DFT results

| crystal | space group | case | theory | remark | theoretical band gap [eV] | experimental value |
|---|---|---|---|---|---|---|
| NaLuO2 | I4_1/amd | (001) slab, 7.5 Å slab | DFT-PBE | - | 2.88 | - |
| Li2HOI | Pnma | (001) surface, 13.0 Å film | PBE+D4 | - | 3.90 | - |
| LiMgN | P4_2/mmc | - | DFT-PBE | - | 2.15 | LiMgN (alloy, Fm-3m): band gap = 3.2 eV (photoacoustic spectroscopy) |
| berndtite (SnS2) | P-3m1 | - | HSE06@PBE | - | 2.05 | band gap = 2.22 eV (single crystal, n-type, grown by chlorine vapor transport) |
| ordered Hg0.5Zn0.5Te | R3m | (11-20) slab, 4.5 Å slab | revPBE | - | 1.92 | - |
| FeCl3 | - | two-dimensional structure | HSE03 | not the ground state | 2.56 | - |
| ordered Cd0.25Zn0.75O | P3m1 | - | HSE06@PBE | - | 1.73 | Cd0.25Zn0.75O (alloy, P63mc): band gap = 2.46 eV (film, near-band-edge luminescence) |
| Lu3TaO7 | Cmcm | - | DFT-PBE | - | 3.43 | - |
| NaBiF4 | R-3m | (11-20) surface, 8.0 Å film | rSCAN | - | 4.80 | - |
| Hf2ZrSe3Te3 | Cm | sheet, 2 layers | optB88-vdW | - | 0.00 | - |
| CdI2-type GeI2 | P-3m1 | - | r²SCAN+rVV10 | - | 2.19 | band gap = 2.59 eV (optical measurement) |
| ordered Hf0.5Ti0.5O2 | P2_1 | (001) slab, 10.1 Å slab | DFT-PBE | - | 2.65 | Hf0.5Ti0.5O2 (orthorhombic, Pbcn): optical gap = 3.42 eV (film, annealed, indirect allowed transition, XPS Hf:Ti 0.38:0.62, optical absorption) |
| vacancy-ordered double perovskite Cs2WCl6 | Fm-3m | (110) slab, 10.7 Å slab | DFT-r2SCAN | - | 0.00 | - |
| GaAl2SbAs2 | F222 | - | HSE06@PBE | - | 1.39 | - |
| SnGeSe3S | - | two-dimensional structure | PBE+D3(BJ) | - | 0.31 | - |
| Li2TaNbO6 | R-3 | - | WC | - | 2.74 | - |